Mo$_5$PbGe$_6$ (P3m1); r²SCAN (remark: doubtful: it includes the strain energy of another functional's geometry); heat of formation 0.38 eV/atom
inverse spinel In$_2$CdO$_4$ (Imma), +1.5% biaxial strain in (001), no Poisson relaxation; GGA-PBEsol (remark: doubtful); energy relative to the unstrained structure 5.288 meV/atom
GaIn$_5$As$_6$ (Cm), +3.6% biaxial strain in (001), no Poisson relaxation; AM05; energy relative to the unstrained structure 27.74 meV/atom; average in-plane stress (tensile positive) 4.075 GPa
WNbRh3Al7 (P312); PET-OMAD-S (machine-learned potential) (remark: without LO-TO splitting); maximum zone-center phonon frequency (no LO-TO splitting) 378 cm^-1
GaIn$_3$S$_4$ (P3m1); PBE+D3(BJ); direction-averaged hole mass m$_h$ (harmonic mean) 0.287 m_0
antifluorite K$_2$Se, +3% biaxial strain parallel to (001); GGA-PBEsol; energy relative to the unstrained structure 6.687 meV/atom; average in-plane stress (tensile positive) 0.968 GPa
HfTi$_4$CN$_4$ (R3m); PET-MAD-S 1.6 (machine-learned potential) (remark: without LO-TO splitting); maximum zone-center phonon frequency (no LO-TO splitting) 656 cm^-1
Al$_4$W (Cm), -1% biaxial strain parallel to (010); GGA-PBE; cell volume per atom 16.0 Å³ per atom
SnSi3O8 (Cmmm), +3.38% shear strain between [010] and [001]; HSE06@PBE; theoretical E$_g$ 5.48 eV
HfSnVSe$_6$ (P3m1); rev-vdW-DF2; net magnetization 0.12 Bohr magnetons per atom
GeSi2O6 (C2), +3% biaxial strain in the (001) plane, other dimensions held; GGA-PBEsol; conduction-band effective mass 0.54 m_0
Na$_3$SbS$_4$ (I-43m), P = 2 GPa; r²SCAN; direction-averaged hole mass m$_h$ (harmonic mean) 0.902 m_0; melting temperature T$_m$ 997.9 K; vs experiment: Na3SbS4 (I-43m) at ambient pressure: melting point = 894 K (DSC)
La$_3$Si$_2$N$_3$O$_4$ (Immm), +2.25% biaxial strain parallel to (001); GGA-PBE; theoretical E$_g$ 1.26 eV
ZnSn$_4$S$_5$ (I4/mmm); r2SCAN+rVV10; unit-cell edge length a 4.047 Å; lattice constant c 29.28 Å; ρ 4.851 g/cm3; mean nearest-neighbour (NN) spacing 2.499 Å; shortest bond length from Zn to its first coordination sphere 2.282 Å; maximum distance from Zn to its first-shell neighbors 2.282 Å
NiFe$_{11}$ (P-6m2), fixed Ru$_{11}$Ni cell; r²SCAN; density of states within about 0.4 eV of the Fermi energy 1.178 states/eV per atom; spin polarization around the Fermi energy -75.22 %; maximum site-projected spin moment 3.123 Bohr magnetons
LaYLu2O6 (P-3m1); LDA; cell volume per atom 14.8 Å³ per atom